{"compound": "Sr2TaTiO6", "space_group": "Fm-3m", "method": "SevenNet-0 (machine-learned potential)", "ΔH_f [eV atom⁻¹]": -3.09}
{"compound": "AsP", "space_group": "C2", "system": "two-dimensional structure, 1L", "method": "r²SCAN+D3(BJ)", "remark": "doubtful: it includes the strain energy of another functional's geometry", "ΔH_f [eV atom⁻¹]": 0.15}
{"compound": "ordered K0.5Na2.5SbO4", "space_group": "P2", "method": "PBE", "remark": "doubtful: it includes the strain energy of another functional's geometry", "ΔH_f [eV atom⁻¹]": -1.53}
{"compound": "NbWO4", "space_group": "Cmmm", "method": "PBEsol", "ΔH_f [eV atom⁻¹]": -2.26}
{"compound": "Hf3CN2", "space_group": "P-3m1", "method": "PBE", "ΔH_f [eV atom⁻¹]": -1.53}
{"compound": "YNi3Rh2", "space_group": "P6/mmm", "method": "SevenNet-l3i5 (machine-learned potential)", "ΔH_f [eV atom⁻¹]": -0.29}
{"compound": "rhombohedral tungsten disulfide", "method": "r²SCAN+D3(BJ)-ATM", "ΔH_f [eV atom⁻¹]": -1.00, "expt.": "WS2 (P63/mmc): formation enthalpy = -259.41 kJ/mol (298 K)"}
{"compound": "cubic strontium fluoride", "method": "r²SCAN+D3(BJ)-ATM", "ΔH_f [eV atom⁻¹]": -4.28, "expt.": "formation enthalpy = -1215 kJ/mol (298 K)"}
{"compound": "AsNbO4", "space_group": "Pmn21", "method": "PBE+D3(BJ)", "ΔH_f [eV atom⁻¹]": -1.94}
{"compound": "ordered K1.5Na0.5TeO3", "space_group": "P-3", "method": "MACE-MPA-0 (machine-learned potential)", "ΔH_f [eV atom⁻¹]": -1.64}
{"compound": "MoReS4", "space_group": "C2/m", "system": "two-dimensional structure, 1L", "method": "PBE+D3(BJ)", "ΔH_f [eV atom⁻¹]": -0.62}
{"compound": "LaGeSn", "space_group": "I-4m2", "method": "PET-OMat-S (machine-learned potential)", "ΔH_f [eV atom⁻¹]": -0.60}
{"compound": "ordered Sc0.75Al0.25N", "space_group": "P2/c", "method": "TPSS", "remark": "doubtful: it includes the strain energy of another functional's geometry", "ΔH_f [eV atom⁻¹]": -1.77}
{"compound": "Fe3C (iron carbide)", "space_group": "R-3c", "method": "PBEsol", "ΔH_f [eV atom⁻¹]": -0.01, "expt.": "Fe3C (Pnma): formation enthalpy = 25.1 kJ/mol, or 0.065 eV/atom (298 K)"}
{"compound": "Ga4C", "space_group": "R-3m", "method": "r2SCAN", "remark": "doubtful: it includes the strain energy of another functional's geometry", "ΔH_f [eV atom⁻¹]": 0.27}
{"compound": "rock-salt scandium phosphide", "method": "PW91", "remark": "doubtful: it includes the strain energy of another functional's geometry", "ΔH_f [eV atom⁻¹]": -1.54, "expt.": "formation enthalpy = -343 kJ/mol (298 K, Knudsen effusion at 1767-2209 K)"}
{"compound": "HgGeNAs", "space_group": "P3m1", "method": "PET-OMat-S (machine-learned potential)", "ΔH_f [eV atom⁻¹]": 0.40}
{"compound": "MoSeTe", "space_group": "P-3m1", "system": "two-dimensional structure, 1L", "method": "revTPSS", "remark": "doubtful: it includes the strain energy of another functional's geometry", "ΔH_f [eV atom⁻¹]": -0.47}
{"compound": "CoNi2Si6", "space_group": "Immm", "method": "PBE", "ΔH_f [eV atom⁻¹]": -0.42}
{"compound": "rutile titanium dioxide", "space_group": "P42/mnm", "method": "PBEsol", "ΔH_f [eV atom⁻¹]": -3.14, "expt.": "formation enthalpy = -218 kcal/mol (rutile, 298 K)"}
{"compound": "Ga3As2Sb", "space_group": "Imm2", "method": "PBE", "ΔH_f [eV atom⁻¹]": -0.27}
{"compound": "ordered TiCl1.5I1.5", "space_group": "Pm", "method": "optB88-vdW", "ΔH_f [eV atom⁻¹]": -1.66}
{"compound": "CaB2C2", "space_group": "I4/mcm", "method": "r2SCAN", "remark": "doubtful: it includes the strain energy of another functional's geometry", "ΔH_f [eV atom⁻¹]": -0.47}
{"compound": "Sn3Ge4C3", "space_group": "Cm", "method": "PBEsol", "remark": "doubtful: it includes the strain energy of another functional's geometry", "ΔH_f [eV atom⁻¹]": 0.62}
{"compound": "TaW3Si8", "space_group": "Cmmm", "method": "LDA", "remark": "doubtful: it includes the strain energy of another functional's geometry", "ΔH_f [eV atom⁻¹]": -0.45}
{"compound": "ordered InP0.6As0.4", "space_group": "I-4m2", "method": "PBE+D3(BJ)", "remark": "doubtful: it includes the strain energy of another functional's geometry", "ΔH_f [eV atom⁻¹]": -0.20}
{"compound": "ordered In0.5Ga0.5S", "space_group": "P63mc", "system": "two-dimensional structure, 1L", "method": "r2SCAN", "remark": "doubtful: it includes the strain energy of another functional's geometry", "ΔH_f [eV atom⁻¹]": -0.72}
{"compound": "cubic silver oxide", "method": "SevenNet-l3i5 (machine-learned potential)", "ΔH_f [eV atom⁻¹]": -0.09, "expt.": "formation enthalpy = -31 kJ/mol (298 K, Kubaschewski thermochemical tables)"}
{"compound": "Ta2NbSi6", "space_group": "C222", "method": "r2SCAN", "ΔH_f [eV atom⁻¹]": -0.48}
{"compound": "RuIr3O8", "space_group": "Cmmm", "method": "r2SCAN", "remark": "doubtful: it includes the strain energy of another functional's geometry", "ΔH_f [eV atom⁻¹]": -1.02}
{"compound": "Co2SbAsS2", "space_group": "P21", "method": "PET-OMat-S+D3(BJ) (machine-learned potential)", "ΔH_f [eV atom⁻¹]": -0.52}
{"compound": "cubic double perovskite cesium silver indium bromide", "method": "PBEsol", "ΔH_f [eV atom⁻¹]": -1.29}